SevenNet-0 (machine-learned potential) predicts that Ni4MnAl3 (Im-3m, cubic) has a lowest zone-center optical phonon frequency (negative if imaginary) of -47.16 cm^-1.

PBEsol0 predicts that a 2D sheet of tin disulfide (+1% uniaxial strain along the shortest lattice vector) has a computed minimum direct band gap of 3.376 eV.

PET-MAD-S 1.6 (machine-learned potential) gives B13N2 (R-3m) (at 16 GPa) a mean atomic volume of 7 Å³/atom. When B13N2 (R-3m) at ambient pressure is measured, the volume is 7.00 Å³/atom (297 K, diffraction).

optB88-vdW gives ordered CdS0.75Se0.25 (P3m1, trigonal) (-1.5% isotropic strain within the (0001) plane) a reciprocal of the direction-averaged inverse hole effective mass of 0.286 mₑ.

PBE gives a sheet of Mo2SeS3 (+2.4% uniaxial strain along a shortest lattice vector) (remark: doubtful) an electron affinity χ of 4.1 eV.

CHGNet 0.3.0 (machine-learned potential) predicts that NaLiMn3O6 (C2) has a bulk modulus of 65 GPa.

PBE gives LuSiGeNbO8 (I-4m2, tetragonal) an electron effective mass of 2.30 mₑ.

PW91 predicts that Ca3TiCAs2 (P-6m2, hexagonal) has a DOS near E_F (about ±0.2 eV) of 1.052 states/eV per atom.

r²SCAN+D3(BJ)-ATM predicts that PtS2 (P-3m1) (-1.6% biaxial strain in the (0001) plane) (remark: doubtful: it relaxed to a cell whose proportions differ from the given one's by over 8%) has a mean atomic volume of 19 Å³/atom. Measurements on unstrained PtS2 (P-3m1) find a volume of 18.26 Å³/atom (diffraction).

PET-OMAD-S (machine-learned potential) gives RuPdNi2Si4 (Pm, monoclinic) (uniaxial strain ∥ [010]: +1.5%) an E(ε) − E(0) of 0.807 meV per atom and a σ_uniaxial (tensile > 0) of 1.261 GPa.

LDA predicts that SnPtS4 (P-3m1, trigonal) has a computed minimum direct band gap of 1.207 eV.

PBE predicts that VCr2AlO6 (R3, rhombohedral) (remark: not the ground state) has a mean atomic volume of 10 Å³/atom.

PBE+D3(BJ) gives Al3PAs2 (I-4m2, tetragonal) a computed minimum direct band gap of 1.805 eV.

PBE predicts that Pb2ZrTaO6 (P4/mmm) has a computed band gap of 0.0 eV.

LDA (VWN) gives Mo2SSe3 (P3m1) a computed band gap of 0.6 eV.

PBEsol+D3(BJ) predicts that MgGeN2 (R3m) (at 5 GPa) has a mean atomic volume of 12 Å³/atom.